DFT results

According to SevenNet-l3i5 (machine-learned potential), PuAsTe (P4/nmm) (remark: doubtful: it relaxed to a cell whose proportions differ from the given one's by over 8%) has a mean atomic volume of 26.5 Å^3/atom. At the MEAM (force field) level, Mn<sub>3</sub>Fe<sub>2</sub>Co<sub>2</sub> (Cm) shows a lowest zone-center optical phonon frequency (negative if imaginary) of 46.52 cm-1. According to r2SCAN+D3(BJ), C<sub>13</sub>H<sub>9</sub>BrN<sub>2</sub>O<sub>2</sub>Te (P2<sub>1</sub>/c) (remark: doubtful) has a m<sub>h</sub>* (harmonic average over directions) of 6.013 m_0. According to r2SCAN meta-GGA, diindium triselenide (R-3m) (under an applied pressure of 2 GPa) has a mean atomic volume of 24.0 Å^3/atom. Experimentally, In2Se3 (R-3m) at ambient pressure has a volume of 27.85 Å³/atom (diffraction). At the vdW-DF-cx level, Ba<sub>2</sub>Cu<sub>2</sub>PSbF<sub>2</sub> (P4mm) shows a density of states within about 0.2 eV of the Fermi energy of 0.356 states/eV per atom. According to vdW-DF2, Al<sub>7</sub>P<sub>2</sub>As<sub>3</sub>Sb<sub>2</sub> (Cm) has a m<sub>h</sub>* (harmonic average over directions) of 0.319 m_0. According to PBEsol+D3, Al<sub>8</sub>P<sub>7</sub>As (Fmm2) has a calculated energy band gap of 1.35 eV. At the SCAN level, CaCdMo<sub>2</sub>O<sub>8</sub> (I-4) (at the lattice parameters of SrCaMo<sub>2</sub>O<sub>8</sub>) shows an average electron effective mass of 1.09 m_0. According to PET-MAD-S 1.6 (machine-learned potential), zinc-blende cuprous bromide has a bulk modulus K of 53 GPa. Experimentally, it has a bulk modulus of 38.7 GPa. According to PET-MAD-S 1.6 (machine-learned potential), La<sub>5</sub>ScSb<sub>6</sub> (C2/m) has a bulk modulus K of 49 GPa. At the DFT (PBEsol) level, MgBeZn<sub>4</sub>S<sub>6</sub> (Cm) shows an average electron effective mass of 0.22 m_0. At the r2SCAN meta-GGA level, B-type scandium(III) oxide (under an applied pressure of 1.5 GPa) shows a calculated energy band gap of 4.06 eV. When Sc2O3 (bixbyite, Ia-3) at ambient pressure is measured, the band gap is 6.3 eV. At the vdW-DF2 level, Ta<sub>4</sub>Rh (I4/m) shows a density of states within about 0.2 eV of the Fermi energy of 0.764 states/eV per atom. According to DFT (PBEsol), Fe<sub>6</sub>GaTl (P4/mmm) (+0.75% biaxial strain parallel to (001)) has a density of states within about 0.2 eV of the Fermi energy of 0.461 states/eV per atom, a degree of spin polarisation around E<sub>F</sub> of -44.16 %, a largest on-site spin moment of 2.454 μ_B, a MCA energy (positive for easy-axis anisotropy) of 0.052 meV atom⁻¹, an E<sub>MCA</sub>/V (easy axis positive) of 0.652 MJ/m³ and an orbital magnetic moment μ<sub>L</sub> of the most magnetic species of 0.064 μ_B. At the BEEF-vdW level, ZnV<sub>2</sub>O<sub>4</sub> (I4<sub>1</sub>/amd) shows a calculated energy band gap of 0.00 eV. At the HSE06 hybrid DFT level, Fe<sub>6</sub>PtPdMn<sub>2</sub> (P4mm) (remark: doubtful) shows an enthalpy of formation of -0.11 eV atom⁻¹.